In experiments on FeSe2 (Pnnm), the volume is 16.51 Å³/atom (148 K, diffraction). orthorhombic iron diselenide was studied in LDA (remark: doubtful), where its mean atomic volume equals 16 A^3/atom.